DFT results

When Ba2LaNbO6 (space group R-3) (+1.6% biaxial strain in the (0001) plane, other dimensions held) is calculated with HSE06+BSE (remark: doubtful), the ground-state direct-exciton binding energy is 0.717 eV, the E_opt (first bright exciton) is 4.165 eV and the RI at 589 nm (incl. excitons) is 2.240. When Y2ScRh3 intermetallic (space group P4/mmm, no. 123) is calculated with DFT (PBEsol), the second-order elastic constant C33 is 174.2 GPa, the second-order elastic constant C44 is 44.02 GPa, the direction-averaged Drude plasma frequency is 4.864 eV, the free-carrier plasma energy in the ab plane is 4.750 eV, the intraband plasma frequency ω_p (E ∥ c) is 5.085 eV and the bulk resistivity × MFP, directional mean is 14.03 10⁻¹⁶ Ω m². We ran DFT (r2SCAN) on tetragonal strontium hafnate and found that its volume per atom is 13.7 Å³/atom. When copper dialuminide (space group P2_1/m, no. 11) is calculated with r2SCAN+rVV10, the density of states within about 0.2 eV of the Fermi energy is 0.272 states/eV per atom, the direction-averaged Drude plasma frequency is 7.670 eV and the bulk resistivity × MFP, directional mean is 9.366 10⁻¹⁶ Ω m². We ran optB86b-vdW on CdAl4Sb4Te (space group R3m) (remark: doubtful: it includes the strain energy of another functional's geometry) and found that its E_form is -0.19 eV/atom. When BaPdAg2 intermetallic (space group R-3m, no. 166) is calculated with DFT (PBEsol), the θ_D from elastic constants is 174.9 K. We ran hybrid DFT (HSE06) on rutile stannic oxide (-1.5% axial strain in the [110] direction) and found that its computed E_gap is 2.89 eV. Measurements on unstrained SnO2 (P42/mnm) find a band gap of 3.6 eV (300 K, optical). When Cs2SrPb2Se2S2 (space group C2/m, no. 12) is calculated with DFT (r2SCAN), the lowest ω_opt(Γ) (< 0 if imaginary) is 25.74 cm^-1, the mean high-frequency relative permittivity is 5.136 and the n_avg (long-wavelength limit, mean over directions) is 2.266. We ran vdW-DF3-opt1 on Sc2Ni8AlIn (space group Immm) and found that its density of states within about 0.4 eV of the Fermi energy is 0.736 states/eV per atom and its excess enthalpy over a mechanical mixture of Cmmm ScNi4Al and Cmmm ScNi4In is 0.560 meV/atom. When Ca2OPo (space group P4/nmm, no. 129) is calculated with PET-MAD-S 1.6 (machine-learned potential), the K_0 is 54 GPa. We ran DFT (LDA) on Pt4Pd6LiAu intermetallic (space group I4/mmm, no. 139) and found that its density of states within about 0.4 eV of the Fermi energy is 1.322 states/eV per atom. We ran DFT (PBEsol) on AuGeAs (space group R3m, no. 160) and found that its computed direct band gap is 1.177 eV. When HgInPSe (space group R3m, no. 160) is calculated with DFT (r2SCAN), the computed E_gap is 0.23 eV. When molybdenum dinitride (space group P6_422, no. 181) is calculated with r2SCAN+D3(BJ), the E_form is -0.10 eV/atom. We ran GW (G0W0@r2SCAN) on LaSeO3F (space group P-1, no. 2) (-3% axial strain in the [001] direction) and found that its computed E_gap is 7.44 eV. When SrPb3S4 (space group Cmmm) is calculated with DFT (r2SCAN) (remark: doubtful), the hole eff. mass (directional harmonic avg.) is 0.162 mₑ. When the iridium gallium boride Ir3Ga2B (space group Pmm2, no. 25) is calculated with r2SCAN-L, the volume per atom is 13.4 Å³/atom. We ran HSE03 on IrAsTe (space group Pmn21) and found that its computed E_gap is 0.46 eV. We ran HSE06+D3 on bismuth selenobromide (space group P2_1/m, no. 11) (fixed BiTeBr cell) and found that its computed direct band gap is 2.384 eV. Measurements on BiSeBr (Pnma) find a smallest direct gap of 1.54 eV (film, room-temperature photoluminescence peak). When ordered Ga0.4Al0.6P (space group I-4m2, no. 119) (at 3 GPa) is calculated with DFT (PBEsol), the lowest ω_opt(Γ) (< 0 if imaginary) is 85.96 cm^-1. When Mg2GeS4 (space group Fd-3m, no. 227) is calculated with SevenNet-0+D3(BJ) (machine-learned potential) (remark: without LO-TO splitting), the highest-frequency Γ mode without LO–TO splitting is 380 cm^-1. We ran DFT (PBEsol) on Mg3Y2Hf intermetallic (space group P4/mmm, no. 123) and found that its lowest ω_opt(Γ) (< 0 if imaginary) is 77.31 cm^-1, its ρ_ab (phonon-limited, 300 K) is 92.88 μΩ·cm, its c-axis ρ_e-ph at room temperature is 90.26 μΩ·cm, its electron-phonon coupling constant λ is 0.515 and its mean free path of electrons at room temperature is 2.357 nm. When ordered In0.75Ga0.25As0.75Sb0.25 (space group R3m, no. 160) is calculated with HISS, the electron band mass is 0.04 mₑ. When TaPd (space group P4/nmm) (+1.6% uniaxial strain along [100], other dimensions held) is calculated with MS-B86bl, the density of states within about 0.2 eV of the Fermi energy is 0.516 states/eV per atom, the average Fermi velocity is 4.672 10⁵ m/s, the strain energy per atom is 3.519 meV/atom and the uniaxial stress (tension positive) is 4.343 GPa. When the indium aluminum gallium phosphide In3AlGa2P6 (space group C2/m, no. 12) is calculated with hybrid DFT (HSE06), the E_form is -0.05 eV/atom. When HfTa2Mo3C6 (space group P4/mmm) is calculated with PET-MAD-S 1.6 (machine-learned potential), the K_0 is 280 GPa. When ordered Ba0.5Ca1.5SnBi (space group Fmmm, no. 69) is calculated with DFT (r2SCAN), the density is 5.962 g cm⁻³, the average nearest-neighbour interatomic distance is 3.489 angstrom, the cell length a is 9.201 angstrom, the b lattice parameter is 10.49 angstrom, the c-axis lattice parameter is 10.54 angstrom and the mean interatomic distance between calcium and its 12 nearest neighbouring atoms is 3.568 angstrom. When the strontium palladium oxide SrPdO3 (space group C2/m, no. 12) is calculated with DFT (PBEsol), the computed direct band gap is 1.625 eV. When SrPt2Al intermetallic (space group R-3m, no. 166) is calculated with optB88-vdW, the density of states within about 0.2 eV of the Fermi energy is 0.359 states/eV per atom and the average Fermi velocity is 6.037 10⁵ m/s. When TiRh5 intermetallic (space group Cmmm, no. 65) (+1% axial strain in the [001] direction) is calculated with PET-MAD-S 1.6 (machine-learned potential), the lowest ω_opt(Γ) (< 0 if imaginary) is 128.0 cm^-1. When the copper nickel germanide Cu3Ni4Ge2 (space group P-3m1, no. 164) is calculated with MS0 (remark: doubtful: it includes the strain energy of another functional's geometry), the E_form is -0.16 eV/atom. When the tin zinc selenide SnZnSe2 (space group R3m, no. 160) (at 2 GPa) is calculated with r2SCAN0, the computed direct band gap is 1.694 eV.